DFT results

| Formula | Space group | System | experiment | Theory | Maximum local spin moment [μ_B] |
|---|---|---|---|---|---|
| BaMnSb2 | I4/mmm | - | ordered moment = 3.95 μB (for Mn, at 4 K, by neutron diffraction, on a single crystal) | HSE03 | 4.221 |
| Au2Hf2MnF14 | C2/m | - | - | PBE+U | 4.690 |
| SrZrFe4 | F-43m | under an applied pressure of 16 GPa | - | DFT-PBE | 1.784 |
| Cr2GeO4F2 | Pnma | on the lattice of V2GeO4F2 | - | r²SCAN+rVV10 | 2.394 |